Calculated properties

compound & symmetry & theory & result \\
\hline
CaSr2Li2Na2Si2N6 & #8 & an estimate of Ce³⁺'s light (PBEsol ΔSCF and a learned potential's force constants) & estimated Ce³⁺ Stokes shift 0.32 eV; predicted full width at half maximum of each of the two Ce³⁺ emission sub-bands at 300 K 234 meV \\
Sc2CO & #166 & DFT-r2SCAN & V/N 12 Å³ per atom \\
Ti2ScGeN2 & #186 & DFT-r2SCAN & V/N 12 Å³ per atom \\
Cs5Y6CuSe6S6 & P321 & DFT-HSE06 & calculated band gap 2.2 eV \\